In experiments on Ba2BiInSe5 (Cmc21), the optical gap is 1.4 eV (powder, 298 K, diffuse reflectance). HISS predicts that Ba₂BiInSe₅ [Cmc2₁, #36] (geometry optimized at the r²SCAN+rVV10 level) has a calculated band gap of 2.04 eV.
In the lab, BiSeI (Pnma) shows an optical gap of 1.29 eV (roughly, at an unstated temperature, by diffuse reflectance, on a single crystal). QSGW with the vertex predicts that bismuth selenide iodide [Pnma, #62] (geometry optimized at the r²SCAN+rVV10 level) has a calculated band gap of 2.43 eV.
In the lab, NdB6 (Pm-3m) shows a C44 of 59 GPa (single crystal, 200 K, ultrasonic). PBE0 gives neodymium hexaboride [Pm-3m, #221] an elastic constant C33 of 489 GPa, an elastic constant C44 of 65.3 GPa and an elastic constant C66 of 65.3 GPa.
As measured, WSe2 (P63/mmc) has a volume of 20.26 Å³/atom (diffraction). r²SCAN0 gives 2H-WSe2 [P63/mmc] a volume of 21.4 Å³/atom.
In experiments on CuAlS2 (I-42d), a = 5.312, c = 10.42 Å (diffraction). B3LYP gives chalcopyrite CuAlS2 [I-42d] a lattice constant a of 5.418 Å and a lattice constant c of 10.590 Å.
Experimentally, RbSn2Br5 (I4/mcm) has an optical gap of 3.2 eV (powder, optical spectroscopy). G0W0@PBE predicts that RbSn₂Br₅ [I4/mcm, #140] (geometry optimized at the r²SCAN+rVV10 level) has a calculated band gap of 3.77 eV.
In experiments on K3SmGa3B12S12I (P6322), the volume is 21.05 Å³/atom (293 K, diffraction). RPBE predicts that K3SmGa3B12S12I [P6322] has a volume of 22.5 Å³/atom.
Experiment gives TaCo2 (Fd-3m) a volume of 12.59 Å³/atom (diffraction). r²SCAN+rVV10 gives C15 TaCo₂ a volume of 12.7 Å³/atom.
In experiments on MoF5 (C2/m), the formation enthalpy is -1387.4 kJ/mol (monoclinic, 298 K). RPBE gives molybdenum(V) fluoride [C2/m, #12] (remark: it relaxed far from the starting structure) a formation energy of -2.44 eV/atom.
Experimentally, In2O3 (Ia-3) has an electronic permittivity of 4.6 (bixbyite). r²SCANh gives bixbyite In2O3 [Ia-3] an electronic permittivity of 4.06.
Experimentally, La3Se4 (I-43d) has a Debye temperature of 201 K (calorimetric, low-temperature heat capacity). vdW-DF3-opt2 gives Th3P4-type La₃Se₄ a longitudinal speed of sound of 4.13 km/s, a transverse speed of sound of 2.17 km/s and a Debye temperature of 243 K.
MS2 gives monoclinic potassium ytterbium double tungstate a lattice constant a of 10.633 Å, a lattice constant b of 10.286 Å, a lattice constant c of 7.478 Å and a cell angle β of 130.80 degrees.